CuGaSeTe (I2_12_12_1, no. 24) by DFT-HSE06 → calculated band gap E_g 1.26 eV; vs experiment: CuGaSeTe (I-42d): band gap = 1.4 eV (film, optical transmittance and reflectance)
IrRh2Co3 (Cm, no. 8), +6.75% shear strain between [010] and [001] by DFT-r2SCAN → calculated band gap E_g 0.00 eV
HfZr2GeO8 (Amm2, no. 38) by PW91 → calculated band gap E_g 2.43 eV
Au2CuInSn (P3m1, no. 156), -4.5% biaxial strain in the (11-20) plane by revPBE → calculated band gap E_g 0.00 eV